Calculated properties

We ran r2SCAN+rVV10 on SrCr2F6 (space group P-31m) and found that its largest on-site spin moment is 3.442 Bohr magnetons. We ran BLYP+U on PuCl3 (space group P63/m) (biaxially strained by +3% in the (0001) plane) and found that its largest on-site spin moment is 5.122 Bohr magnetons. We ran DFT (PBEsol) on CsNdS2 (space group P63/mmc) (external pressure of 1 GPa) and found that its largest on-site spin moment is 2.905 Bohr magnetons. We ran HSE06 hybrid DFT on BaFeTeO6 (space group P312) and found that its largest on-site spin moment is 2.116 Bohr magnetons. When ZrVI6 (space group P-31m) (at 8 GPa) is calculated with mBEEF (remark: not the ground state), the largest on-site spin moment is 2.524 Bohr magnetons. We ran optB88-vdW on Ca2NiN2 (space group I4/mmm) and found that its largest on-site spin moment is 0.888 Bohr magnetons. We ran HSE06 hybrid DFT on CaCoS2O8 (space group C2/m) and found that its largest on-site spin moment is 2.715 Bohr magnetons. We ran TM on VGaF6 (space group R-3) (+2.25% (0001) biaxial strain, out-of-plane dimension fixed) and found that its largest on-site spin moment is 1.830 Bohr magnetons, its ΔE vs. the undeformed cell is 0.715 meV/atom and its average in-plane stress (tensile positive) is 1.637 GPa. We ran MS-PBEl on SnVS3Se (space group P3m1) and found that its largest on-site spin moment is 1.341 Bohr magnetons. We ran rVV10+U on RbCrS2 (space group R3m) (+2% biaxial strain in the (10-10) plane, other dimensions held) and found that its largest on-site spin moment is 3.214 Bohr magnetons. We ran HSE06 hybrid DFT on Cu2MoBr6 (space group R-3) and found that its largest on-site spin moment is 1.799 Bohr magnetons. When AgCuF6 (space group P312) (+1.2% [11-20]/[1-100] shear strain) is calculated with r2SCAN meta-GGA, the largest on-site spin moment is 1.058 Bohr magnetons, the ΔE vs. the undeformed cell is 0.154 meV/atom and the τ is 0.352 GPa. When ZnCu3O4 (space group Pmm2) is calculated with HSE06 hybrid DFT, the largest on-site spin moment is 0.741 Bohr magnetons. When AgScMnCl6 (space group P312) (with the lattice vectors of KScMnCl6) is calculated with revPBE0, the largest on-site spin moment is 4.677 Bohr magnetons. When Mo6CoCu (space group Pm-3) is calculated with HISS (remark: doubtful), the largest on-site spin moment is 2.370 Bohr magnetons. We ran DFT-LDA on MoInO4 (space group Cmmm) and found that its largest on-site spin moment is 0.809 Bohr magnetons. We ran HLE17 on V2SnPtS8 (space group P3m1) and found that its largest on-site spin moment is 1.799 Bohr magnetons. When Co2GeS4 (space group I-42m) is calculated with r2SCAN0 (remark: doubtful: it relaxed to a cell whose proportions differ from the given one's by over 8%), the largest on-site spin moment is 2.625 Bohr magnetons. When NiPtF6 (space group R-3) is calculated with LAK, the largest on-site spin moment is 1.755 Bohr magnetons. When Cs2KMoI6 (space group Fm-3m) is calculated with PBEsol+SOC, the largest on-site spin moment is 2.384 Bohr magnetons and the largest magnitude of the atomic orbital moment μL is 0.037 Bohr magnetons. When AgMnInTe3 (space group P1) is calculated with HSE06 hybrid DFT, the largest on-site spin moment is 4.459 Bohr magnetons. We ran HSE12s on SrCo2O3 (space group Cmmm) (remark: doubtful: the cell isn't fully relaxed) and found that its largest on-site spin moment is 2.641 Bohr magnetons. When TaFe2Al (space group Fm-3m) (with the lattice vectors of VFe2Al) is calculated with DFT (PBEsol), the largest on-site spin moment is 0.000 Bohr magnetons. We ran vdW-DF-cx on CsOsF6 (space group R-3) (+3% strain along [1-100], no Poisson relaxation) and found that its largest on-site spin moment is 2.166 Bohr magnetons. When BaMn2Bi2 (space group I4/mmm) (external pressure of 2 GPa) is calculated with r2SCAN+rVV10, the largest on-site spin moment is 4.296 Bohr magnetons. Experiment gives BaMn2Bi2 (ThCr2Si2-type, I4/mmm) at ambient pressure an ordered moment of 3.83 μB (single crystal, for Mn, 4 K, single-crystal neutron diffraction). When CaLa2VO6 (space group R-3) is calculated with M06-SX, the largest on-site spin moment is 0.978 Bohr magnetons. When TaIrCoAl (space group R3m) is calculated with SCAN0, the largest on-site spin moment is 1.884 Bohr magnetons. We ran HISS on Ag2FeBr4 (space group Cmmm) and found that its largest on-site spin moment is 3.755 Bohr magnetons. When Ca2CoZnO2Se2 (space group P3m1) is calculated with r2SCAN meta-GGA (remark: not the ground state), the largest on-site spin moment is 2.324 Bohr magnetons. We ran r2SCAN meta-GGA on Fr2Mn2BrCl5 (space group Amm2) (+2.4% strain applied along the [100] axis) (remark: not the ground state) and found that its largest on-site spin moment is 4.568 Bohr magnetons, its ΔE vs. the undeformed cell is 2.498 meV/atom and its uniaxial tensile stress (negative in compression) is 1.075 GPa. We ran PBEsol+SOC on NiSc2SiO6 (space group R-3) and found that its largest on-site spin moment is 1.539 Bohr magnetons and its largest magnitude of the atomic orbital moment μL is 0.135 Bohr magnetons. When TiAgF6 (space group P-1) (biaxially strained by +1.5% in the (001) plane) is calculated with r2SCAN meta-GGA, the largest on-site spin moment is 0.649 Bohr magnetons.